| Formula | Symmetry | System | Theory | Remark | Result | lab value |
|---|---|---|---|---|---|---|
| MnBi2GeS6 | R3 | Sb substituting for Bi (site 1 of 2), 1 in 6 | BEEF-vdW | not the ground state; doubtful: it includes the strain energy of another functional's geometry | substitutional energy 0.78 eV | - |
| CuCoNiS4 | Imma | neutral Cu vacancy, 28-atom cell | LDA | - | average DOS within approximately ±0.4 eV of the Fermi level 0.513 states/eV per atom | - |
| Cu1 Mg1 Pd2 | - | (110)-oriented film, about 11 Å thick, with Al for the outermost Cu | PBEsol | - | work function 4.38 eV | - |
| Fe1 Pt5 (110) | P4/mmm, no. 123 | 3.9 Å film | MEAM (force field) | - | surface energy σ 2.39 J/m2 | - |
| Bi2AsSe | R-3m | neutral As-on-Bi antisite, 28-atom cell, from the pure elements | vdW-DF3-opt2 | doubtful: it includes the strain energy of another functional's geometry | formation energy E_f 0.46 eV | - |
| Ti7CuAl6 | P2/m | Mo substituting for Ti (site 2 of 4), 1 in 14 | PBEsol | - | average DOS within approximately ±0.4 eV of the Fermi level 0.881 states/eV per atom | - |
| Ag4 Cu1 Zn5 (110) | P4/mmm, no. 123 | 4.2 Å film | r2SCAN+SOC | doubtful | average DOS within approximately ±0.2 eV of the Fermi level 0.291 states/eV per atom | - |
| Ag1 Cl6 Co1 Rb2 (10-10) | P-3m1, no. 164 | 5.9 Å film | r2SCAN | - | EA 4.02 eV | - |
| MgY2Ni9 | C2/m | Hf substituting for Y, 1 in 6 | PBEsol | - | substitutional energy -0.20 eV | - |
| V2AlC | R3m | - | HSE06 | doubtful: it includes the strain energy of another functional's geometry | ΔEf -0.63 eV atom⁻¹ | V2AlC (P63/mmc): formation enthalpy -0.4879 eV/atom (298 K, from measured equilibrium temperature) |
| stannite Cu2ZnSiTe4 | - | Si-site Ag, 1 in 5 | vdW-DF2 | doubtful: it includes the strain energy of another functional's geometry | substitutional energy 0.63 eV | - |
| Co1 In1 Ir1 Sc1 (110) | F-43m, no. 216 | 4.4 Å film | vdW-DF | - | net magnetization 0.18 Bohr magnetons per atom | - |
| Ru2 Si2 Yb1 (100) | I4/mmm, no. 139 | 6.2 Å film | r2SCAN | - | mean NN distance 2.492 Å; film thickness t from the outermost nuclear positions 4.142 Å; minimum interatomic distance 2.314 Å | - |
| Mo3 Se7 Te1 W1 | P3m1, no. 156 | W-site Bi, 1 in 4 | HSE06+D3(BJ) | doubtful | total spin moment per cell 1 Bohr magnetons | - |
| K3 O9 Ta2 Zr1 | P-3m1, no. 164 | neutral Ta vacancy, 30-atom cell | r2SCAN | - | average outward displacement of the defect's nearest neighbors 0.239 Å; largest host-atom relaxation distance 0.810 Å | - |
| Ag1 Se4 Sr2 Y1 | P2/m, no. 10 | neutral Se self-interstitial, 32-atom cell | DD-RSH-CAM | - | calculated largest spacing between adjacent energy levels near the Fermi level 2.157 eV; calculated gap between the highest occupied and lowest unoccupied levels 2.157 eV | - |
| Al1 Ta1 Ti1 (10-10) | P63/mmc, no. 194 | 3.9 Å film | PBEsol+DMFT | - | largest screened d-shell local moment in the paramagnetic phase 0.276 Bohr magnetons; largest instantaneous d-electron local moment 1.668 Bohr magnetons; effective mass enhancement 1.155 | - |
| N2 Nb1 Zr1 | P63mc, no. 186 | neutral Zr-on-Nb antisite, 32-atom cell | r2SCAN+D3(BJ) | - | average DOS within approximately ±0.4 eV of the Fermi level 0.358 states/eV per atom | - |
| μ-Ta7Ni6 | - | Ta-site W (15-fold site), 1 in 28 | r2SCAN | - | average DOS within approximately ±0.4 eV of the Fermi level 0.880 states/eV per atom | - |
| Co1 Ir3 (100) | Imm2, no. 44 | 6.7 Å film | r2SCAN | - | net magnetization 0.93 Bohr magnetons per atom | - |
| Cd6 S5 Se1 | P2/m, no. 10 | - | r2SCAN | - | cell parameter a 6.729 Å; cell length b 3.885 Å; c lattice constant 9.515 Å | - |
| Cd7 Se5 Te2 | R3m, no. 160 | - | CAM-B3LYP | - | calculated largest spacing between adjacent energy levels near the Fermi level 3.268 eV; calculated gap between the highest occupied and lowest unoccupied levels 3.268 eV | - |
| S1 Se1 Zr2 | Imma, no. 74 | - | GFN1-xTB (tight binding) | doubtful: it relaxed to a cell whose proportions differ from the given one's by over 8% | average DOS within approximately ±0.4 eV of the Fermi level 3.508 states/eV per atom | - |
| α-OsP4 | - | neutral P vacancy (next to 2 Os and 2 P), 30-atom cell | TM | - | total spin moment per cell 0.917 Bohr magnetons; maximum spin magnetic moment on a single atom 0.129 Bohr magnetons | - |
| PtBi2Se | R-3m | (11-20) surface, 7.9 Å film | HSE06 | - | calculated E_gap 0.00 eV | - |
| Cd3 Mg2 Se2 Te3 | I-4m2, no. 119 | - | PET-OMat-S+D3(BJ) (machine-learned potential) | - | lowest zone-center optical phonon frequency (negative if imaginary) 29.61 cm-1 | - |
| BaMg8Al4 | I4/mmm | Cd substituting for Mg (10-fold site), 1 in 32 | r2SCAN+SOC | doubtful: it includes the strain energy of another functional's geometry | substitutional energy -0.15 eV | - |
| Ag3 Ba2 Bi4 Y1 | P-4m2, no. 115 | neutral Bi vacancy (site 1 of 3), 30-atom cell, from the pure elements | rev-vdW-DF2 | doubtful: it includes the strain energy of another functional's geometry | formation energy E_f 0.98 eV | - |
| HfNi2ZnAl4 | I4/mmm | Ti substituting for Hf, 1 in 4 | r2SCAN+SOC | doubtful: it includes the strain energy of another functional's geometry | substitutional energy 0.08 eV | - |
| Au3 Cu1 | - | (0001)-oriented film, about 12 Å thick ({0001} on the underlying hexagonal axes), with Zn for the outermost Au | vdW-DF-cx | doubtful | average DOS within approximately ±0.2 eV of the Fermi level 0.357 states/eV per atom | - |
| Co2 Ge1 Hf3 Si2 | Cmc21, no. 36 | - | SOGGA | - | V/N 14.9 A^3/atom | - |
| Al7 Ga1 N8 | Fmm2, no. 42 | - | r2SCAN+D4 | - | calculated largest spacing between adjacent energy levels near the Fermi level 3.634 eV; calculated gap between the highest occupied and lowest unoccupied levels 3.634 eV | - |